According to r2SCAN, orthorhombic Er5Ni2In4 (space group Pbam) has an energy of formation of -0.62 eV/atom.
According to r2SCAN + spin-orbit coupling, cubic YHfCo4 (space group F-43m) has an orbital moments (spins along a, Y) of -0.010 μB, an orbital moments (spins along a, Hf) of -0.028 μB and an orbital moments (spins along a, Co) of 0.077 μB.
According to r2SCAN+rVV10, monoclinic TlMnSbSe3 (space group P21/m) has a band centre from the valence band top (filled shells, Sb 5s) of -8.29 eV, an electrons per atom (filled shells, Sb 5p) of 2.4, an electrons per atom (filled shells, Se 4p) of 4.6 and a band centre from the valence band top (filled shells, Se 4p) of -2.62 eV.
At the r2SCAN level, CaPd4As2 (space group Cmmm) shows a reflectance (450 nm) of 44 %, a reflectance (550 nm) of 49 %, a reflectance (633 nm) of 54 % and a reflectance (650 nm) of 54 %.
According to r2SCAN+U, triclinic BaLaMnNbO6 (space group P1) has a field gradient Vzz (Ba) of -8.75 ×10²¹ V/m², a field gradient's asymmetry (Ba) of 0.33, a quadrupole coupling size (Ba) of 49.9 MHz, a highest NQR line (Ba) of 25.4 MHz, a field gradient Vzz (La) of -11.1 ×10²¹ V/m² and a field gradient's asymmetry (La) of 0.35.
According to r2SCAN, LaErS3 (space group Pnma) (remark: 4f levels left out) has a calculated least direct gap of 1.18 eV. Measurements on it find a band gap of 1.6 eV (diffuse reflectance).
According to r2SCAN, monoclinic La6Ni3Ag (space group P21/m) has a volume of 28.7 Å³/atom.
According to r2SCAN, cubic Ca4Ag3F12 (space group Im-3) has a Curie temperature of 1.8 K, a mean field temperature of 2.0 K, a Curie Weiss temperature of 2.0 K and a magnon bandwidth of 5.1 meV.
At the r2SCAN+U level, orthorhombic Mg6ZnFeO8 (space group Cmmm) shows a field gradient Vzz (Zn) of -0.88 ×10²¹ V/m², a field gradient's asymmetry (Zn) of 0.05, a quadrupole coupling size (Zn) of 2.59 MHz, a highest NQR line (Zn) of 0.776 MHz, a field gradient Vzz (Fe) of 19.8 ×10²¹ V/m² and a field gradient's asymmetry (Fe) of 0.11.
According to HSE06, triclinic C2H6N8O5 (space group P-1) has a calculated band gap of 4.91 eV.
At the r2SCAN level, the 99Ru Mössbauer resonance in tetragonal Hf2CoRu5B2 (space group P4/mbm) shows a mean isomer shift against Ru metal of -0.17 mm/s.
According to r2SCAN+U, monoclinic Cs6Cr2O7 (space group P21/c) has an energy above hull of 0.0 meV/atom and a density of 4.79 g/cm³.
According to r2SCAN, orthorhombic Sc2Ni3Pt3 (space group Pmmm) has a states at the Fermi level of 0.53 per eV per atom.
At the r2SCAN + spin-orbit coupling level, monoclinic ordered Zr0.5Ti0.5O2 (space group P21/c) shows a valence spin splitting of 0.00 meV, a valence spin splitting coefficient α of 0.00 eV Å, a conduction spin splitting of 0.00 meV and a conduction spin splitting coefficient α of 0.00 eV Å.
At the r2SCAN level, Sr3Au2Zn9 (space group Immm) shows a mean Bader charge (Sr) of 1.34 e, a mean Bader charge (Au) of -1.03 e and a mean Bader charge (Zn) of -0.22 e.
According to r2SCAN+rVV10, triclinic C12H21NO4 (space group P1) has a bulk modulus of 10 GPa.